Crystal	Space group	Case	lab value	Method	Remark	Result
CuAuGa2O4	P-6m2, #187	-	-	r2SCAN	no self-trapped carrier was found	EST (hole) 0.00 eV
TiGeTe6	C2/m, #12	interstitial Li atom	-	r2SCAN+rVV10, against HSE06's band edges	-	position of the defect's donor level below E_CBM 0.04 eV; defect acceptor level above the valence band edge 0.52 eV; depth ΔE of the deepest defect level from the closer of Ec and Ev 0.04 eV
Gd8MnAl7O24	P-1, #2	(201) slab	-	r2SCAN	-	surface energy per unit area 1.47 J/m²
Zn7Mo6O24	P-1, #2	neutral Zn-site vacancy	-	r2SCAN+U	-	net moment change per monovacancy (ΔM_vac) 0.00 μB
Ba3Sn2	P4/mbm, #127	-	-	r2SCAN+rVV10	the magnetic order is undecided	highest magnetic moment on any atom 0.08 μB; magnetisation μ0M 0.02 T; absolute spin polarisation at the Fermi level 28 %
Y5SnTe4	I4/m, #87	-	-	r2SCAN	-	shear modulus 33 GPa; E-modulus 84 GPa
YZrZn17	R3m, #160	-	-	r2SCAN	-	shear modulus 67 GPa; E-modulus 166 GPa
Hf3Ti2Ge3	P6_3/mcm, #193	(0001) slab	-	r2SCAN	-	meta-GGA (r2SCAN) adsorption energy for *O -3.776 eV
Y2NiGaGe5	Amm2, #38	(113) slab	-	RPBE	-	non-dissociative N2 adsorption energy with the RPBE functional -0.43 eV
Ag2Cr2O7	P-1, #2	-	-	HSE06	-	theoretical smallest direct gap 2.50 eV
Zr2Te	C2/m, #12	-	-	r2SCAN	-	mass density 6.80 g/cc; signed distance to the hull of all other phases (positive above) 29 meV/atom; energy of cohesion 5.26 eV atom⁻¹; electronic density of states at the Fermi level N(EF) 0.55 per eV per atom
Cd2Sn2As3P	C2, #5	(30-1) slab	-	r2SCAN	-	surface energy per unit area 0.61 J/m²
Ru7B3	P6_3mc, #186	(30-31) slab	-	r2SCAN	-	surface energy per unit area 2.85 J/m²
double perovskite Ba2MnWO6	Fm-3m, #225	(110) slab	-	r2SCAN	-	r²SCAN adsorption energy of N2 -0.10 eV
Ca3Al2O6	R-3m, #166	-	Ca3Al2O6 (Pm-3m): volume 13.43 Å³/atom (diffraction)	HSE06	-	average volume per atom 13.8 Å^3/atom
Sr2YCu2NbO8	P4/mmm	-	-	r2SCAN+U	-	bulk elastic modulus 151 GPa
NbMo	Cmmm	(111) surface	-	r2SCAN	-	vacuum work function 4.48 eV
SrZr(AsO4)2	C2/m, #12	-	-	r2SCANh	-	formation energy per atom -2.39 eV atom⁻¹
LaAg5Cd7	Imm2, #44	-	-	r2SCAN+rVV10	-	formation energy per atom -0.17 eV atom⁻¹
Sr7CaCu16Si8Se32	P1, #1	-	-	r2SCANh	-	theoretical electronic band gap 1.91 eV
Ni2V2O7	P21/c	(001) surface	-	r2SCAN+U	-	surface energy per unit area 0.86 J/m²
CuPtPS2	Cmc2_1, #36	-	-	r2SCAN with spin-orbit coupling	-	r2SCAN spin splitting at the conduction band minimum 82 meV; valley splitting Δv of the valence band edge at the r²SCAN level 0.000 meV
MnGeO3 ilmenite	-	-	ordered moment 4.6 μB (for Mn, 4.2 K, time-of-flight neutron powder diffraction)	r2SCAN	-	highest magnetic moment on any atom 4.10 μB; magnetisation μ0M 0.00 T; E(lowest non-FM order) − E(FM) -59 meV per magnetic atom
GeCN3H6I3	P21/c	-	-	HSE06	-	theoretical smallest direct gap 3.29 eV; theoretical band gap including spin-orbit coupling 3.14 eV
Hg7Cd24RhTe32	P-43m, #215	-	-	r2SCAN+rVV10	-	average volume per atom 34.4 Å^3/atom
Ca2(O2)F2	C2/m, #12	-	-	HSE06	-	theoretical electronic band gap 5.81 eV
Pr2Cu2Sn3	Cmcm, #63	face: (0 1 1)	-	r2SCAN+rVV10, with faces that a learned potential relaxed and DFT didn't	-	5 nm particle formation energy from slabs optimized with a machine learning potential rather than DFT -0.407 eV atom⁻¹
Zn2GeSiP4	I-4, #82	-	-	r2SCAN	-	shear modulus 57 GPa; E-modulus 142 GPa
MnMo7S16	Amm2, #38	-	-	r2SCAN+rVV10	the magnetic order is undecided	highest magnetic moment on any atom 1.82 μB; magnetisation μ0M 0.03 T; E(lowest non-FM order) − E(FM) 0.0 meV per magnetic atom
ZrCuSiP	P4/nmm, #129	(110) slab	-	r2SCAN	-	vacuum work function 4.15 eV
Ag2SiSe3	Cmc2_1, #36	-	-	r2SCAN	-	formation energy per atom -0.32 eV atom⁻¹
4H hexagonal perovskite BaRhO3	-	-	-	r2SCAN	-	mass density 6.94 g/cc; signed distance to the hull of all other phases (positive above) 16 meV/atom; energy of cohesion 5.03 eV atom⁻¹; electronic density of states at the Fermi level N(EF) 0.49 per eV per atom